DFT results

## HfS2, sheet
HSEsol results
E$_{vac}$ − E$_{CBM}$: 4.96 eV

## CoAu2Cu (C2/m)
DFT-PBEsol results
shortest center-to-vertex distance in the Co coordination polyhedron: 2.659 Å
distance from cobalt to the furthest atom in its first coordination sphere: 2.808 Å

## zincblende gallium(III) arsenide (F$\bar{4}$3m), P = 4 GPa
GW (G0W0 from PBE) results
calculated electronic band gap: 1.09 eV
experiment: GaAs (zincblende, F-43m) at ambient pressure: band gap = 1.4 eV

## Ge$_{2}$Se$_{2}$SnTe (P3m1), +1.5% [11$\bar{2}$0] uniaxial strain
CHGNet 0.3.0 (machine-learned potential) results
energy difference ΔE with respect to the unstrained lattice: -0.275 meV per atom
uniaxial stress σ (positive in tension): 0.002 GPa

## AuIn (P3m1)
DFT-PBE results
volume: 23.2 Å³ per atom

## Ba$_{3}$O$_{2}$S (I4/mmm)
RPBE+D3 results
remark: doubtful: it includes the strain energy of another functional's geometry
E$_{f}$: -2.17 eV/atom

## rock-salt NaCl (Fm-3m)
DFT-PBE results
remark: doubtful; without LO-TO splitting
highest-frequency Γ mode without LO–TO splitting: 162 cm-1
experiment: NaCl (Fm-3m): highest zone-centre phonon = 164 cm⁻¹ (film, far-infrared transmission)

## CuPt-ordered InGaAs2 (R3m)
DFT-PBEsol results
minimum optical phonon frequency ω$_{min}$ at the Γ point (imaginary modes negative): 46.74 cm-1